{"compound": "YFI2", "space_group": "P6_3/mmc, no. 194", "method": "HSE06+BSE", "binding energy of the lowest Q = 0 exciton [eV]": 0.490, "lowest bright exciton energy [eV]": 3.106, "index of refraction at 589 nm (excitons included)": 2.293}
{"compound": "V6IrGa", "space_group": "Pm-3, no. 200", "method": "r²SCAN", "DOS near EF (about ±0.2 eV) [states/eV per atom]": 0.879}
{"compound": "Na2ScO6I", "space_group": "R-3", "method": "r²SCAN", "lowest ω_opt(Γ) (< 0 if imaginary) [cm⁻¹]": 72.83}
{"compound": "Ta3W3Li4", "space_group": "Amm2, no. 38", "method": "r2SCAN+D3(BJ)", "remark": "doubtful: the cell and its end members may not have kept one structure", "mixing enthalpy with respect to I4/mmm Ta3Li2 and I4/mmm W3Li2 [meV per atom]": 42.42}
{"compound": "MgGa2", "space_group": "P6/mmm, no. 191", "method": "RPA@r2SCAN", "heat of formation [eV/atom]": -0.09, "observed": "MgGa2 (phase not stated): formation enthalpy = -27.72 kJ/mol (derived from measured fusion and liquid mixing enthalpies, fusion and mixing calorimetry)"}
{"compound": "BaScCu2Ge2", "space_group": "P-3m1", "method": "PBEsol", "remark": "without LO-TO splitting", "highest-frequency Γ mode without LO–TO splitting [cm⁻¹]": 240}
{"compound": "YZrInGa", "space_group": "F-43m", "method": "MACE-MPA-0 (machine-learned potential)", "cell volume per atom [Å3/atom]": 23.0}
{"compound": "orthorhombic LaInO3", "space_group": "Pnma", "system": "-2.25% uniaxial strain along [100]", "method": "PBEsol", "lowest ω_opt(Γ) (< 0 if imaginary) [cm⁻¹]": 66.12, "average high-frequency dielectric constant": 4.936, "long-wavelength index of refraction (isotropic average)": 2.222}
{"compound": "Cs2CaI3Cl", "space_group": "Immm, no. 71", "method": "HSE06", "calculated bandgap [eV]": 5.13}
{"compound": "MoCo2B2", "space_group": "I4/mmm", "method": "PET-OMat-S (machine-learned potential)", "lowest ω_opt(Γ) (< 0 if imaginary) [cm⁻¹]": 142.7}
{"compound": "MgCd2HgS4", "space_group": "Pm, no. 6", "system": "+1.2% [001] uniaxial strain", "method": "LDA", "E_strained − E_unstrained [meV per atom]": 0.477, "uniaxial stress (tension positive) [GPa]": 0.607}
{"compound": "Nb3Mo3N4", "space_group": "P4mm, no. 99", "method": "HSE06", "calculated bandgap [eV]": 0.00}
{"compound": "Zn2TiO4", "space_group": "Imma, no. 74", "method": "SevenNet-l3i5+D3(BJ) (machine-learned potential)", "remark": "without LO-TO splitting", "highest-frequency Γ mode without LO–TO splitting [cm⁻¹]": 665, "observed": "Zn2TiO4 (alloy, Fd-3m): highest zone-centre phonon = 721 cm⁻¹ (295 K, polarized Raman)"}
{"compound": "Sn7Ge4Si", "space_group": "P3m1, no. 156", "system": "ε_biax = +1.6% in the (0001) plane", "method": "v2-sregTM", "DOS near EF (about ±0.4 eV) [states/eV per atom]": 0.108}
{"compound": "MgAuPd2", "space_group": "P4/mmm", "method": "EAM (force field)", "elastic tensor component C44 [GPa]": 58.38, "νH": 0.394, "vL (polycrystal) [km/s]": 4.031, "vt (polycrystal) [km/s]": 1.687, "ΘD (elastic) [K]": 223.0}
{"compound": "TaF4", "space_group": "Fmmm", "method": "rVV10", "remark": "doubtful: it relaxed to a cell whose proportions differ from the given one's by over 8%", "cell volume per atom [Å3/atom]": 13.3}